compound  symmetry  system  method  remark  result  experiment
Rb3TlCl4  I4/mmm  -  r2SCAN  -  hole mass (harmonic mean over directions) 0.704 m_e  -
BiNO2F6  Cmmm  at 1.5 GPa  SevenNet-l3i5+D3(BJ) (machine-learned potential)  without LO-TO splitting  highest zone-center phonon 2497 cm-1  -
tetragonal PtS  P4_2/mmc, no. 131  -  rVV10  -  volume 19.5 Å³/atom  volume = 18.36 Å³/atom (diffraction)
Li2AcBSe4  I-42m  -  PBEsol  -  electron effective mass 0.41 m_e  -
monoclinic AgHg2AlSe2S2  Cm, no. 8  -  r2SCAN  -  volume 25.3 Å³/atom  -
Sn2Pt2S7Te  Cm  -  r2SCAN  -  electron effective mass 0.41 m_e  -
hexagonal RbScS2  P6_3/mmc, no. 194  -  PBEsol  -  calculated smallest direct gap 2.499 eV  -
rhombohedral Zn2AlBiO6  R3, no. 146  -  PBEsol  -  volume 10.8 Å³/atom  -
CsScGeBr6  P312  at 4 GPa  SevenNet-0 (machine-learned potential)  -  volume 32.2 Å³/atom  -
orthorhombic V2WSi6  C222, no. 21  -  r2SCAN  -  electron-phonon coupling constant λ 0.312; electrons' mean free path at 300 K 6.439 nm  -
rhombohedral CsLi2BiBr6  R-3, no. 148  biaxial ε∥ = +1%, (10-10) plane  r2SCAN  -  static dielectric constant 9.6  -
monoclinic Mo2GeSi3  Cm, no. 8  -  PBEsol  -  longitudinal speed of sound in a polycrystal 7.965 km/s; transverse speed of sound in a polycrystal 5.040 km/s; elastic Debye temperature 690.7 K  -